1. V-Nb-W-Ru compound VNbWRu3 (P4mm, #99): r2SCAN volume 14.7 Å³ per atom
2. vanadium carbide VC (P6_3/mmc, #194), from an initial WZ structure: RPA@r²SCAN (remark: doubtful: it includes the strain energy of another functional's geometry) energy relative to the Cmcm structure -338.6 meV/atom
3. MnPd7 (Cmmm): PET-OMat-S (machine-learned potential) lowest optical phonon at the zone centre (negative if imaginary) 88.25 cm⁻¹
4. sodium mercury fluoride NaHgF3 (R3c, #161): LDA (remark: doubtful: it relaxed to a cell whose proportions differ from the given one's by over 8%) lowest optical phonon at the zone centre (negative if imaginary) 79.07 cm⁻¹
5. InPS (C2/m): r²SCAN+D3(BJ) density 3.949 g/cm³, mean distance to the nearest neighbour 2.443 Å, lattice constant a 11.88 Å, lattice constant b 3.595 Å, lattice constant c 7.591 Å, β of the conventional cell 112.6 °
6. C8H8BrNS2 (P21): rVV10 mean distance from the S site to its first shell of neighbours 1.745 Å
7. cesium silver iodide Cs3Ag2I (P4/mmm, #123), uniaxially strained by -1.5% along [100]: PBEsol energy relative to the unstrained cell 0.485 meV/atom, uniaxial stress, positive in tension -0.223 GPa
8. gadolinium cobalt germanide GdCo2Ge2 (I4/mmm, #139): HSE06 (remark: doubtful: it includes the strain energy of another functional's geometry) formation energy -0.43 eV per atom
9. CaCuAsF (P4/nmm, #129), uniaxially strained by +1% along [100]: r2SCAN lattice constant c 9.025 Å, density 5.012 g/cm³, mean distance to the nearest neighbour 2.381 Å, shortest distance from Ca to its first shell of neighbours 2.315 Å, longest distance from Ca to its first shell of neighbours 2.326 Å, mean transverse strain -0.403 %
10. potassium palladium telluride K2PdTe2 (Cmc2_1, #36): r2SCAN mean electron effective mass 0.52 electron masses
11. Cd2Hg2ZnSe3S2 (Cm), +2% biaxial strain in the (100) plane, other dimensions held: PBEsol energy relative to the unstrained cell 7.467 meV/atom, mean in-plane stress, positive in tension 2.364 GPa
12. CO2 (Pa-3, #205), 2 GPa: LDA mean electron effective mass 1.83 electron masses
13. Co-Cu compound CoCu7 (P-6m2, #187), in the Cu7Ag lattice: PBEsol+DMFT largest lasting moment of a d shell in the paramagnet 1.396 μB, largest instantaneous moment of a d shell 1.750 μB, mass enhancement of the quasiparticles 3.318
14. Mg3BN3 (P4/mmm), +1% biaxial strain in the (001) plane: HSE06 volume 10.8 Å³ per atom [observed: unstrained Mg3BN3 (P63/mmc): volume 12.46 Å³/atom (diffraction)]
15. LaH2I (R-3m, #166): r²SCAN+D3(BJ) elastic constant C33 38.98 GPa, elastic constant C44 9.13 GPa, Poisson's ratio (Hill average) 0.239
16. AgAuCu4 (C2/m): r2SCAN shortest distance from Cu to its first shell of neighbours 2.575 Å, longest distance from Cu to its first shell of neighbours 2.860 Å